{"compound": "orthorhombic LiNdTi2O6", "space_group": "Pmc21", "method": "r2SCAN", "remark": "4f levels left out", "calculated minimum direct band gap [eV]": 3.60}
{"compound": "monoclinic ZrTiSe2S4", "space_group": "Pm", "method": "HSE06", "calculated minimum direct band gap [eV]": 1.07}
{"compound": "monoclinic Rb2U2O7", "space_group": "P21/c", "method": "HSE06", "calculated minimum direct band gap [eV]": 3.64, "calculated band gap with SOC [eV]": 3.14}
{"compound": "LiBF4", "space_group": "Pmn21", "method": "PBEsol", "calculated minimum direct band gap [eV]": 8.88}
{"compound": "orthorhombic Li2GeBr4", "space_group": "Fmm2", "method": "HSE06", "calculated minimum direct band gap [eV]": 2.29}
{"compound": "orthorhombic LaLuO3", "experimental value": "optical gap 5.6 eV (at an unstated temperature, on a single crystal)", "method": "HSE06", "calculated minimum direct band gap [eV]": 6.37}
{"compound": "orthorhombic Li3NbO4", "space_group": "Fmm2", "method": "HSE06", "calculated minimum direct band gap [eV]": 3.16}
{"compound": "trigonal CaPbSb2I4", "space_group": "P3m1", "method": "HSE06", "calculated minimum direct band gap [eV]": 0.99}